DFT results

formula	symmetry	method	result	lab value
NaBaN	P4/nmm, #129	HSE06	computed E_g (direct) 0.68 eV	-
RbBF4	P-43m, #215	PBE	formation enthalpy -2.98 eV per atom	RbBF4 (Pnma): formation enthalpy -1880 kJ/mol, or -3.247 eV/atom (298.15 K, National Bureau of Standards critical evaluation of thermochemical measurements)
Hf3Ni3Sb4	I-43d	PBE	crystallographic density D_x 10.55 g/cm³; signed distance to the hull of all other phases (positive above) -71 meV atom⁻¹; E_coh 4.98 eV per atom	-
LiTaNi2Sb2	R3m, #160	r2SCAN	computed band gap 0.11 eV	-